GeSi2N4 (space group Pm), -1% uniaxial strain along [001] by DFT-PBE → mean atomic volume 11.3 Å^3/atom
cubic Pb2LuNbO6 by DFT-PBE → enthalpy of formation -2.22 eV per atom
MgZnO2 (space group R3m) by rigid-ion Morse (force field) → mean atomic volume 11.9 Å^3/atom
Ti2Co3Al3 (space group P-4m2, tetragonal) by PET-OMat-S (machine-learned potential) → softest optical mode frequency at q = 0 (negative if unstable) 106.7 cm-1
HfGe2Si3N8 (space group C2, monoclinic) by WC → calculated lowest direct bandgap 1.904 eV
Sn3Ge (space group C2/m), -0.75% uniaxial strain along [100] by SevenNet-0 (machine-learned potential) (remark: doubtful: it relaxed to a cell whose proportions differ from the given one's by over 8%) → mean atomic volume 26.5 Å^3/atom
perovskite RbVF3 by RPBE (remark: doubtful: it includes the strain energy of another functional's geometry) → enthalpy of formation -2.51 eV per atom
wurtzite cadmium sulfide, ε_biax = -2.4% in the (0001) plane by DFT-PBE → cell parameter a 4.100 Å, unit-cell parameter c 6.980 Å, ρ_calc 4.723 g cm⁻³, avg. NN distance r_NN 2.544 Å, distance from sulfur to the closest atom in its first coordination shell 2.544 Å, maximum distance from S to its first-shell neighbors 2.558 Å; vs experiment: unstrained CdS (P63mc): a = 4.136, c = 6.714 Å, density 4.82 g/cm³ (300 K)
face-centered cubic gold by optB88-vdW → elastic stiffness c44 24.69 GPa; vs experiment: C44 42 GPa (cubic, single crystal, 296.5 K)
Ag4Pd (space group Ccce, orthorhombic) by DFT-PBE → enthalpy of formation 0.21 eV per atom
NbOCl3 (niobium oxytrichloride) (space group P-42_1m, tetragonal), +3.6% uniaxial strain parallel to [100] by r2SCAN+D3(BJ) (remark: doubtful: the result may have an error that comes from the set-up or the analysis) → electron band mass 4.95 m₀
BaMn3O4 (space group R-3c, rhombohedral) by PBE+U → mean atomic volume 14.9 Å^3/atom
BaCdAsF (space group P4/nmm, tetragonal) by DFT-r2SCAN → electron band mass 0.26 m₀
Ta3VO10 (space group Pm, monoclinic) by PET-OMAD-S (machine-learned potential) → softest optical mode frequency at q = 0 (negative if unstable) -571.2 cm-1
TmAu (space group Pm-3m, cubic), in the TmHg lattice by PW91 → maximum local spin moment 1.310 μB
GeZrO4 (space group P-4m2, tetragonal) by DFT-PBE → electron band mass 0.26 m₀